NbTi₅O₁₂ in C2/m, -2.4% (001) biaxial strain, out-of-plane dimension fixed; PBE (remark: doubtful: the average over energy may be far from the value at the Fermi level itself, and can even change the other way); density of states within about 0.4 eV of the Fermi level: 0.269 states/eV per atom
h-BN in P63/mmc, -3% uniaxial strain along [1-100]; vdW-DF-C09; calculated band gap: 3.14 eV; vs experiment: unstrained BN (hexagonal (hBN), P63/mmc): optical gap = 5.9 eV (electron energy loss spectroscopy)
In2NSb in R3m; PBEsol; volume: 21.9 Å³/atom
In₅P₂AsBi₂ in Cm; PBEsol; formation energy: -0.05 eV/atom
NaCl-type sodium bromide; r2SCAN; mean electron effective mass: 0.33 m_e
In₂AlGaN₄ in Cm, under biaxial strain of +0.5% in the (100) plane; PBEsol; calculated band gap: 0.78 eV
CaRu₂ZrO₆ in R32, under an applied pressure of 5 GPa; PBEsol; lattice constant a: 5.588 Å; lattice constant c: 11.72 Å; density: 6.747 g/cm³; mean distance to the nearest neighbour: 2.020 Å; shortest distance from Ca to its first shell of neighbours: 2.184 Å; longest distance from Ca to its first shell of neighbours: 2.184 Å
HfZrN2 in P3m1; PET-OMat-S (machine-learned potential); volume: 11.9 Å³/atom
Mg₂ZnO₃ in P3m1, under biaxial strain of -0.8% in the (0001) plane; mBJ; calculated band gap: 3.78 eV
TaSnSe₄ in P6̄m2; LDA; volume: 22.3 Å³/atom
BaLa₂TiO₆ in R32, under an applied pressure of 4 GPa; r2SCAN; calculated band gap: 2.56 eV
InSb (indium antimonide) in P4/mmm, under an applied pressure of 1 GPa; PBEsol; change in volume: -1.874 %